Zr-Cr-Pt compound Zr$_8$Cr$_3$Pt (C222, #21) by DFT (PBEsol) -> magnetic moment 0.09 μB per atom
Mn-Ag-Al compound Mn$_2$AgAl$_3$ (P4/mmm, #123) by HSE06 hybrid DFT -> magnetic moment 1.09 μB per atom
scandium iron germanide (ScFe$_6$Ge$_6$) (P6/mmm, #191), (10-11)-oriented surface, 7.5 Å thick film by DFT (PBEsol) (remark: not the ground state) -> magnetic moment 0.73 μB per atom
Cu$_4$Ni$_2$SiGeO$_{10}$ (Cm, #8) by DFT-LDA -> magnetic moment 0.17 μB per atom
Ti-V-Ru-Sn compound TiVRuSn (F-43m, #216) by PBEsol+SOC -> magnetic moment 0.73 μB per atom
BaIrRhCu (R3m), (11-20) surface, 8.7 Å film by BEEF-vdW -> magnetic moment 0.00 μB per atom
V-Mn-Fe-Al compound VMnFeAl (F-43m, #216), (110)-oriented surface, 8.0 Å thick film by DFT (PBEsol) (remark: doubtful) -> magnetic moment 0.47 μB per atom
uranium iridium silicide (UIrSi$_3$) (I4mm, #107) by DFT-LDA -> magnetic moment 0.40 μB per atom; vs expt.: saturation moment per atom = 0.132 μB (single crystal, in a saturating field, along c, 2 K, magnetisation)
CoAl2TeO8 (Cmmm), (010) surface, 9.5 Å film by r2SCAN meta-GGA -> magnetic moment 0.08 μB per atom
Co-Pd-Al compound Co$_4$PdAl$_5$ (P4/mmm, #123), (101)-oriented surface, 11.0 Å thick film by r2SCAN meta-GGA -> magnetic moment 0.29 μB per atom
Ta6NbCo6 (R-3m), (10-11) surface, 4.2 Å film by HSEsol -> magnetic moment 0.42 μB per atom
KUF6 (R-3) by DFT (PBEsol) -> magnetic moment 0.12 μB per atom